Simulation summary

PBEsol gives a thin (110)-oriented layer of Co-Pt compound CoPt (approximately 11 Å thick, with Si on the outermost Pt sites) a density of states within about 0.2 eV of the Fermi level of 1.251 states/eV per atom and a largest spin moment on one atom of 1.706 μB.

PBE+U predicts that the (001) facet of rutile (O2Ti) (4.4 Å thick layer) has an electron affinity of 3.44 eV. Experiment gives O2Ti (rutile, P42/mnm) an electron affinity of 3.9 eV (approximate).

vdW-DF2 gives Ta substituting for Mo in Nb2WMoS8 (space group Pmm2) (1 in 4) (remark: doubtful: it includes the strain energy of another functional's geometry) a substitution energy of -0.78 eV.

PBE predicts that the (100) facet of titanium molybdenum silicide TiMoSi2 (space group No. 31) (7.9 Å thick layer) has a mean distance to the nearest neighbour of 2.445 Å, a distance between the film's outermost nuclei of 5.997 Å and a shortest distance between two atoms of 2.353 Å.

PBEsol predicts that NaCl-type MgSe has a volume of 20.2 Å³/atom.

PET-MAD-S 1.6 (machine-learned potential) predicts that the hafnium titanium nitride HfTi2N3 (space group No. 71) has a transverse speed of sound in a polycrystal of 4.081 km/s and an elastic Debye temperature of 619.8 K.

PBEsol predicts that the neutral N vacancy (VN) (next to 2 W and 3 Zr) in zirconium tungsten nitride ZrWN2 (space group No. 187) (32-atom simulation cell, with respect to the elemental phases) has a formation energy of 1.77 eV.

PBEsol predicts that Na4O4Si (space group No. 2) has a lattice constant a of 5.587 Å, a lattice constant b of 5.589 Å, a lattice constant c of 8.454 Å, a density of 2.639 g/cm³, a mean distance to the nearest neighbour of 1.953 Å and a mean distance from Si to its 4 nearest neighbours of 1.667 Å. When it is measured, a = 5.576 Å (on the paper's own axes) and the density is 2.5 g/cm³.